Simulation summary

rhombohedral BaLa2SnO6 (barium lanthanum tin oxide) (space group R3, no. 146) (uniaxial [0001] strain of -3%) was studied in WC, where its calculated smallest direct gap equals 3.445 eV.
Within TASK, trigonal BaILuO6 (space group P312, no. 149) (+2% (0001) biaxial strain) is found to have a calculated smallest direct gap of 3.829 eV.
zircon-type LuO4P (under uniaxial strain of +3% in the [001] direction, other dimensions fixed) was studied in r²SCAN, where its calculated smallest direct gap equals 6.546 eV. Experiment gives unstrained LuO4P (I41/amd) a band gap of 8.27 eV (approximate value).
tetragonal YAgF4 (yttrium silver fluoride) (space group P4/mmm, no. 123) was studied in LDA, where its calculated smallest direct gap equals 2.416 eV.
CdZnSi2SbP3 (space group P1) (at 2 GPa) was studied in PBEsol+D3(BJ), where its calculated smallest direct gap equals 0.877 eV.
Within WC, tetragonal Cd4SSe2Te (space group I-42m, no. 121) (using the Hg4SSe2Te cell parameters) is found to have a calculated smallest direct gap of 0.426 eV.
Within HSE06, orthorhombic SeSr4Te3 (space group Cmmm, no. 65) is found to have a calculated smallest direct gap of 2.497 eV.
Cd2SeTe (space group I-42d) (at 0.5 GPa) was studied in RS-DDH, where its calculated smallest direct gap equals 1.446 eV.
monoclinic C2HgN2S2 (space group C2/m, no. 12) was studied in DD-RSH-CAM, where its calculated smallest direct gap equals 4.901 eV.
InAl3AsSb3 (space group R3m) was studied in HSE06, where its calculated smallest direct gap equals 0.436 eV and its hole mass (harmonic mean over directions) equals 0.173 m_e.
Within HSE06, rhombohedral AlAs4In4Sb (space group R3m, no. 160) (strained +2.25% in shear between [1-100] and [11-20]) is found to have a calculated smallest direct gap of 0.443 eV, an energy relative to the unstrained cell of 1.533 meV/atom and a shear stress of 0.764 GPa.
Within r²SCAN+rVV10, galena (PbS) is found to have a calculated smallest direct gap of 0.585 eV. As measured, PbS (Fm-3m) has a smallest direct gap of 0.41 eV (rocksalt, 300 K).
tetragonal MgN4Sc2Si (space group I-42m, no. 121) was studied in HSE06, where its calculated smallest direct gap equals 4.121 eV.
Within HSE06, tetragonal KLaHf2O6 (potassium lanthanum hafnium oxide) (space group P4/mmm, no. 123) (using the KLaTi2O6 cell parameters) is found to have a calculated smallest direct gap of 5.229 eV.
Within HSE06, tetragonal AgCdNaO4Si (space group I-4, no. 82) is found to have a calculated smallest direct gap of 2.879 eV.
Within PBEsol, rhombohedral AgAlSe2 (silver aluminum selenide) (space group R-3m, no. 166) is found to have a calculated smallest direct gap of 1.321 eV. In the lab, AgAlSe2 (I-42d) shows a band gap of 2.55 eV.